crystal  symmetry  measured  functional  result
Th3P4-type La3Te4  -  a = 9.628 Å (diffraction)  DFT (PBEsol)  lattice parameter along the a axis 9.528 Å
CeN  Fm-3m, no. 225  a = 5.02 Å (NaCl type)  LAK  lattice parameter along the a axis 5.184 Å
NaYbP2S6  P-1, no. 2  -  HSE06+D3  lattice parameter along the a axis 6.704 Å; lattice parameter b 6.913 Å; unit-cell edge length c 8.959 Å; angle between the b and c axes 87.74 °; lattice parameter β 87.61 °; γ 88.24 °
Zn2P2S6  C2/m, no. 12  -  LAK  heat of formation -0.54 eV/atom